Calculated properties

Task: estimate the MACE-MPA-0 (machine-learned potential) result for the (11-20) face of cadmium hafnium oxide CdHfO<sub>3</sub> in R3c (8.3 Å film).
Answer: surface energy σ 1.13 J/m2

Task: estimate the r2SCAN+D3(BJ)-ATM result for the (001) surface of rock-salt ScN in Fm-3m (6.8 Å film).
Answer: calculated smallest valence-to-conduction band gap at the same k-point 0.533 eV
Experimentally, bulk ScN (rock-salt, Fm-3m) has a smallest direct gap of 2.1 eV.

Task: estimate the SevenNet-0 (machine-learned potential) result for a sheet of 3R-NbS2 in R3m (1 layer) (remark: doubtful: it includes the strain energy of another functional's geometry).
Answer: formation energy from the elements -1.01 eV atom⁻¹

Task: estimate the DFT (PBE) result for a substitutional K impurity at the Sr site (K<sub>Sr</sub>) in ordered Ba<sub>0.5</sub>Sr<sub>0.5</sub>NbO<sub>3</sub> in Fm-3m (1 in 4) (remark: doubtful).
Answer: substitutional energy 0.60 eV

Q: What does rSCAN give for rock-salt AlN (0 0 1) (6.1 Å film) (remark: doubtful: it includes the strain energy of another functional's geometry)?
A: The surface energy σ is 1.51 J/m2.

Q: What does DFT (PBE) give for a substitutional Cs impurity at the Ba site (Cs<sub>Ba</sub>) (7-fold site) in barium aluminum arsenide Ba<sub>3</sub>AlAs<sub>3</sub> in Cmce (1 in 12)?
A: The calculated largest energy gap near the Fermi level is 0.834 eV and the calculated energy separation between the highest filled and lowest empty states is 0.000 eV.

Q: What does PW91 give for a freestanding sheet of BN in P-6m2 (3 layers)?
A: The EA is 1.40 eV.
As measured, BN (cubic, F-43m) has an electron affinity of -0.3 eV.

Task: estimate the AM05 result for TiNbC2 in P2/m.
Answer: electronic density of states near the Fermi level (within about 0.4 eV) 0.308 states/eV per atom

Task: estimate the PW91 result for beta-Si<sub>3</sub>N<sub>4</sub> (0001) (5.9 Å film) (remark: doubtful: it includes the strain energy of another functional's geometry).
Answer: surface energy σ 2.58 J/m2
Experimentally, Si3N4 (phase not stated) has a mean surface energy of 1.8 J/m² (powder, clean, not oxidised).

Task: estimate the MACE-MPA-0 (machine-learned potential) result for Sr2MoRuO6 in I4/m (remark: without LO-TO splitting).
Answer: highest-frequency Γ mode without LO–TO splitting 508 cm^-1

Task: estimate the DFT (PBE) result for intermetallic Ni<sub>3</sub>Cu (1 0 0) in I4/mmm (3.5 Å film).
Answer: work function 4.89 eV

Task: estimate the DFT (LDA) result for the (100) surface of AlCu in C2/m (3.8 Å film) (remark: doubtful: it includes the strain energy of another functional's geometry).
Answer: surface energy σ 1.50 J/m2

Task: estimate the DFT (r2SCAN) result for InGaNAs (11-20) in R3m (5.6 Å film).
Answer: calculated electronic band gap 0.30 eV

Task: estimate the PBE+D3 result for the (11-20) face of indium aluminum oxide InAlO<sub>3</sub> in R3c (5.2 Å film).
Answer: E<sub>vac</sub> − E<sub>VBM</sub> 6.50 eV

Q: What does LAK give for Sb substituting for Si in LaRu2Si2 in I4/mmm (25% Sb)?
A: The electronic density of states near the Fermi level (within about 0.4 eV) is 0.445 states/eV per atom.

Task: estimate the PBE+D3(BJ) result for Cl substituting for Te (site 2 of 4) in InGa3Te4 in P3m1 (25% Cl).
Answer: lattice parameter along the a axis 4.191 Å, unit-cell parameter c 16.32 Å, mean distance between the dopant and its 3 nearest neighbours 2.592 Å and relative change in mean atomic volume -0.002 %

Q: What does DFT (LDA) give for Zn substituting for In (site 1 of 2) in gamma-InSe in R3m (1 in 14)?
A: The calculated energy separation between the highest filled and lowest empty states is 0.000 eV.

Task: estimate the DFT (PBEsol) result for LiSi2N3 in Cmc21.
Answer: formation energy from the elements -1.29 eV atom⁻¹

Q: What does HSE06@PBE give for ordered Ga<sub>0.75</sub>Al<sub>0.25</sub>N (11-20) in P3m1 (7.9 Å film)?
A: The EA is 3.43 eV.

Task: estimate the DFT (r2SCAN) result for a substitutional O impurity at the C site (O<sub>C</sub>) (next to 2 Hf and 4 Ta) in hafnium tantalum carbide HfTaC<sub>2</sub> in P4/mmm (1 in 16) (remark: doubtful).
Answer: substitutional energy -3.08 eV

Task: estimate the DFT (PBEsol) result for Ga4SbAs3 in P-43m.
Answer: atomic volume 24.4 A^3/atom

Task: estimate the DFT (PBEsol) result for TiSi<sub>3</sub>C<sub>4</sub> (11-20) in P3m1 (7.8 Å film).
Answer: EA 4.16 eV

Q: What does DFT (PBE) give for the (001) surface of W2MoSi6 in C222 (6.6 Å film)?
A: The work function is 4.34 eV.

Q: What does HSE06@PBE give for a sheet of SnSSe in C2/m (1 layer)?
A: The calculated electronic band gap is 1.62 eV.
As measured, SnSSe (alloy, P-3m1) has a band gap of 1.59 eV (nanostructure, diffuse reflectance).

Q: What does PBEsol+D3 give for the indium gallium aluminum nitride InGaAlN<sub>3</sub> in P2<sub>1</sub> (remark: doubtful: it includes the strain energy of another functional's geometry)?
A: The formation energy from the elements is -0.71 eV atom⁻¹.

Task: estimate the DFT (PBEsol) result for Li<sub>6</sub>SbBi in R-3m (under -0.5% of biaxial strain in the (0001) plane ({111} on the underlying cubic axes)).
Answer: lattice parameter along the a axis 4.621 Å and unit-cell parameter c 22.84 Å

Q: What does PBE+rVV10L give for a (100) thin film of intermetallic Fe<sub>4</sub>Ni (about 12 Å thick ({211} on the underlying cubic axes), with Ru for the outermost Fe)?
A: The magnetic moment is 1.61 μB per atom.

Q: What does rVV10 give for a substitutional N impurity at the C site (N<sub>C</sub>) (site 5 of 5) in Sn<sub>6</sub>C<sub>5</sub>Ge in P3m1 (1 in 15)?
A: The substitutional energy is -0.48 eV.

Task: estimate the DFT (PBEsol) result for a substitutional Fe impurity at the Ir site (Fe<sub>Ir</sub>) in intermetallic IrCuAl<sub>4</sub> in R-3m (1 in 4).
Answer: electronic density of states near the Fermi level (within about 0.4 eV) 0.411 states/eV per atom

Task: estimate the DFT (PBEsol) result for intermetallic Ag<sub>3</sub>Li<sub>2</sub>Cd in P-3m1 (remark: doubtful).
Answer: alloy formation enthalpy from the Pm-3m parent compounds AgCd and AgLi -35.26 meV/atom

Q: What does DFT (PBE) give for the (1 0 0) face of niobium rhenium silicide NbReSi<sub>4</sub> in C2/m (11.9 Å film)?
A: The work function is 5.06 eV.

Q: What does DFT (PBEsol) give for the (0 1 0) face of yttrium scandium nitride YScN<sub>2</sub> in C2/m (8.3 Å film)?
A: The calculated electronic band gap is 0.26 eV.